When VN (Fm-3m) is measured, the volume is 8.79 Å³/atom (diffraction). According to PET-OMat-S (machine-learned potential), VN (P63mc) has a mean atomic volume of 10.9 Å³ per atom.
According to SevenNet-l3i5 (machine-learned potential), IrCu (P4/mmm) has a mean atomic volume of 13.6 Å³ per atom.
At the PET-OMat-S (machine-learned potential) level, CdCrTe2 (R3m) shows a mean atomic volume of 33.2 Å³ per atom.
According to DFT-PBE, SnZnSi$_2$O$_7$ (C2) has a mean atomic volume of 11.7 Å³ per atom.
Experiment gives unstrained Li8SnO6 (R-3) a volume of 8.77 Å³/atom (diffraction). At the PET-OMat-S (machine-learned potential) level, octalithium stannate (Li$_8$SnO$_6$) (R$\bar{3}$) (+2% (10$\bar{1}$0) biaxial strain) shows a mean atomic volume of 9.3 Å³ per atom.
According to DFT-PBE, CoPt2Ni (Cmmm) (+2% biaxial strain in the (010) plane) has a mean atomic volume of 13.7 Å³ per atom.
According to MACE-MPA-0 (machine-learned potential), MnCo3 (Pm-3m) has a mean atomic volume of 11.2 Å³ per atom.
At the GFN1-xTB (tight binding) level, CGeSi10 (Cm) shows a mean atomic volume of 20.2 Å³ per atom.
At the DFT-PBEsol level, SrN2 (I4/mmm) shows a mean atomic volume of 14.8 Å³ per atom.
At the DFT (r2SCAN) level, InTaZrC (P$\bar{6}$m2) shows a mean atomic volume of 16.8 Å³ per atom.
Experiment gives unstrained TiSe2 (P-3m1) a volume of 21.60 Å³/atom (diffraction). According to PBE+D3(BJ), 1T-titanium diselenide (-1.2% (0001) biaxial strain) has a mean atomic volume of 20.1 Å³ per atom.
According to DFT-PBE, PbSiGe2 (P3m1) has a mean atomic volume of 27.1 Å³ per atom.